Computed values

Compound	Symmetry	Case	Method	Remark	Calculated E_g [eV]	measured
strontium silver arsenide SrAg2As2	P4/nmm, no. 129	on the lattice of SrPt2As2	DFT (PBE)	-	0.0	-
Y3In5N8	Cmm2	-2.4% biaxial strain in the (001) plane	DFT (PBE)	-	1.4	-
MnCoPtNi	Pmm2	+1% biaxial strain in the (100) plane, other dimensions held	TPSS	-	0.0	-
pyrochlore lanthanum hafnate	Fd-3m, no. 227	-	PBE0@PBE	-	6.8	La2Hf2O7 (pyrochlore, Fd-3m): optical gap 5.55 eV (film, indirect, annealed at 950 C, transmittance Tauc plot)
gallium aluminum phosphide Ga3AlP4	Amm2, no. 38	at 6 GPa	GW (G0W0 from PBEsol)	-	2.0	-
Si2SnGe	P31m, no. 157	-1% biaxial strain in the (0001) plane	r2SCAN meta-GGA	-	0.4	-
GeBi2Te4	-	freestanding sheet, +1% uniaxial strain along a shortest lattice vector	PW91	doubtful: the k-points may have missed a band edge, or a crossing of bands	1.0	-
anatase titanium dioxide	I4_1/amd, no. 141	+1.5% biaxial strain in the (001) plane, other dimensions held	DFT-LDA	-	1.9	unstrained TiO2 (anatase, I41/amd): band gap 3.2 eV